{"compound": "antifluorite potassium telluride", "system": "P = 4 GPa", "measured": "K2Te (Fm-3m) at ambient pressure: volume = 45.15 Å³/atom (diffraction)", "method": "r²SCAN+D3(BJ)", "volume [Å³ per atom]": 37}
{"compound": "1T-TaSe2", "space_group": "P-3m1", "system": "+2% biaxial strain in the (0001) plane", "measured": "unstrained TaSe2 (P63/mmc): volume = 21.67 Å³/atom (diffraction)", "method": "r²SCAN+rVV10", "volume [Å³ per atom]": 23}
{"compound": "ordered Hf0.5Zr0.5SnO4", "space_group": "C2/m", "method": "DFT-PBE", "volume [Å³ per atom]": 13}
{"compound": "GeSiO4", "space_group": "I-4", "method": "DFT-r2SCAN", "volume [Å³ per atom]": 15}
{"compound": "2H delafossite copper gallium oxide", "system": "+1.5% isotropic strain within the (0001) plane", "measured": "unstrained CuGaO2 (R-3m): volume = 11.32 Å³/atom (diffraction)", "method": "DFT-PBE", "volume [Å³ per atom]": 12}
{"compound": "Sc2PtCdZn2", "space_group": "Amm2", "method": "DFT-PBEsol", "volume [Å³ per atom]": 17}
{"compound": "TaVN2", "space_group": "P-6m2", "method": "PET-MAD-S 1.6 (machine-learned potential)", "volume [Å³ per atom]": 10}
{"compound": "ordered In0.5Al0.5P0.5As0.5", "space_group": "Pmm2", "method": "MACE-MPA-0 (machine-learned potential)", "volume [Å³ per atom]": 25}
{"compound": "Li2ZnTaO4", "space_group": "P-6m2", "method": "WC", "volume [Å³ per atom]": 11}
{"compound": "ordered Ge0.5Si0.5C", "space_group": "P-6m2", "system": "uniaxial strain ε = +0.5% along [0001]", "method": "PBEsol+D3(BJ)-ATM", "volume [Å³ per atom]": 14}
{"compound": "Dy9Ni2As4", "space_group": "P4/mbm", "method": "DFT-PBE", "volume [Å³ per atom]": 23}
{"compound": "HfSnS2Te2", "space_group": "P3m1", "system": "+0.5% isotropic strain within the (0001) plane", "method": "PBE+D3(BJ)", "volume [Å³ per atom]": 26}
{"compound": "Ga", "space_group": "Cmce", "system": "at 4 GPa", "measured": "Ga (Cmce) at ambient pressure: volume = 19.47 Å³/atom (diffraction)", "method": "DFT-PBE", "volume [Å³ per atom]": 19}
{"compound": "Pt3Zn3AlPb", "space_group": "Amm2", "method": "MACE-MPA-0 (machine-learned potential)", "remark": "doubtful: it relaxed to a cell whose proportions differ from the given one's by over 8%", "volume [Å³ per atom]": 17}
{"compound": "ordered VS1.5Se0.5", "space_group": "P-6m2", "method": "PBE+D3(BJ)", "volume [Å³ per atom]": 17}
{"compound": "Au3Pb", "space_group": "Pmmn", "method": "DFT-r2SCAN", "volume [Å³ per atom]": 21}